DFT results

When a neutral V_Ca center (next to 4 C, 6 Ca and 10 Si) in Ca2Si3C in #155 (24-atom cell, from the pure elements) is calculated with PET-OMat-S (machine-learned potential), the formation energy is 1.28 eV. We ran DFT (PBE) on the Ga2Al2GeO8(001) surface in #12 (7.6 Å film) and found that its electron affinity is 5.36 eV. We ran PW91 on the (001) surface of Na3HF2 in C2/m (12.7 Å film) (remark: doubtful: it includes the strain energy of another functional's geometry) and found that its surface energy is 0.36 J/m². In the lab, bulk MgSnN2 (alloy, Fm-3m) shows a band gap of 2.3 eV. We ran HSE06 hybrid DFT on the (11-20) surface of MgSnN2 in R3m (5.1 Å film) and found that its calculated band gap is 1.06 eV. When TaN in P-62m is calculated with DFT (PBE), the density of states within about 0.4 eV of the Fermi level is 0.103 states/eV per atom. We ran r2SCAN meta-GGA on a (010)-oriented surface of zirconium titanium nitride (ZrTi7N4) in #38 (10.5 Å film) and found that its density of states within about 0.2 eV of the Fermi level is 0.703 states/eV per atom. When the Al2GaP2As(010) surface in #44 (17.6 Å film) is calculated with DFT (PBE), the calculated band gap is 0.96 eV. When SnGeBi4Se8 in #8 is calculated with MACE-MPA-0+D3(BJ) (machine-learned potential) (remark: without LO-TO splitting), the highest zone-center phonon frequency is 197 cm⁻¹. When Mg2GaAl3O8 in R-3m is calculated with DFT (PBEsol) (remark: doubtful), the hole mass (harmonic mean over directions) is 2.180 m_e. When a (100)-oriented surface of magnesium cadmium oxide (Mg5CdO6) in #12 (4.6 Å film) is calculated with MACE-MPA-0+D3(BJ) (machine-learned potential), the surface energy is 2.67 J/m². We ran DFT-LDA on Sc2Ge2Se5 in #164 and found that its volume is 22.0 Å³ per atom. We ran DFT (PBE) on the SnSi2Ge3(100) surface in #119 (4.1 Å film, hydrogen-capped) and found that its electron affinity is 3.34 eV. We ran r2SCAN meta-GGA on the CrSi2-type HfSn2(0001) surface (5.1 Å film) (remark: doubtful: it includes the strain energy of another functional's geometry) and found that its surface energy is 1.15 J/m². We ran DFT (PBE) on a (10-10)-oriented surface of indium aluminum sulfide (InAlS3) in #148 (5.5 Å film) and found that its ionization potential is 6.37 eV. When PbSe (Fm-3m) is measured, the electron affinity is 4.2 eV. When the rock-salt PbSe(001) surface (12.4 Å film) is calculated with DFT (PBE), the electron affinity is 3.50 eV. When a (11-20)-oriented surface of lithium aluminum sulfide (LiAlS2) in #160 (9.4 Å film) is calculated with DFT (PBEsol), the ionization potential is 5.97 eV.